DFT results

AsOF (P-1), at 8 GPa | r²SCAN+D3(BJ) | lattice parameter b: 4.403 Å | cell length c: 4.599 Å | theoretical density: 5.010 g/cc | mean NN distance: 1.780 Å | smallest first-neighbour distance of fluorine: 1.777 Å | largest F–ligand distance in the first coordination shell: 1.777 Å
C6N4 (tetracyanoethylene) (P21/c) | r²SCAN+D3(BJ) (remark: doubtful) | lattice parameter b: 6.023 Å; vs measured: b = 6.21 Å (295 K, X-ray diffraction, on the paper's own axes)
α-O (C2/m), at 1.5 GPa | HSE06+D3 (remark: doubtful: two programs disagree under rVV10) | lattice parameter b: 3.201 Å | mean NN distance: 1.208 Å
alpha-PbBiVO5, at 2.5 GPa | PBEsol | lattice parameter b: 7.008 Å | cell length c: 7.120 Å | theoretical density: 7.703 g/cc | mean NN distance: 1.909 Å | smallest first-neighbour distance of oxygen: 1.688 Å | largest O–ligand distance in the first coordination shell: 2.208 Å; vs measured: PbBiVO5 (P-1): a = 5.609, b = 7.111, c = 7.298 Å (298 K, X-ray and neutron diffraction, on the paper's own axes)
ClF (chlorine monofluoride) (P21/c) | HSE06+D3 | lattice parameter b: 4.000 Å | theoretical density: 2.108 g/cc | mean NN distance: 1.624 Å | cell angle beta (conventional cell): 104.9 ° | smallest first-neighbour distance of chlorine: 1.624 Å | largest Cl–ligand distance in the first coordination shell: 1.624 Å
N (nitrogen) (Immm) | r²SCAN+D3(BJ) | lattice parameter b: 4.638 Å | theoretical density: 1.195 g/cc | mean NN distance: 1.107 Å | smallest first-neighbour distance of nitrogen: 1.107 Å | largest N–ligand distance in the first coordination shell: 1.107 Å; vs measured: N2 (cubic, Pa-3): density = 1.03 g/cm³ (20 K)
SnH4 (stannane) (C2/c) | HSE06+D3 (remark: doubtful: two programs disagree under rVV10) | lattice parameter b: 4.646 Å; vs measured: a = 8.874, b = 4.547, c = 8.757 Å (5 K, neutron powder diffraction, on the paper's own axes)
CaGaAlSe2S2 (P21), (010) plane strained biaxially by -0.8% | r²SCAN (remark: doubtful: two programs disagree under PBEsol) | lattice parameter b: 7.679 Å | smallest first-neighbour distance of gallium: 2.271 Å | strain along the (010) plane normal: 0.413 %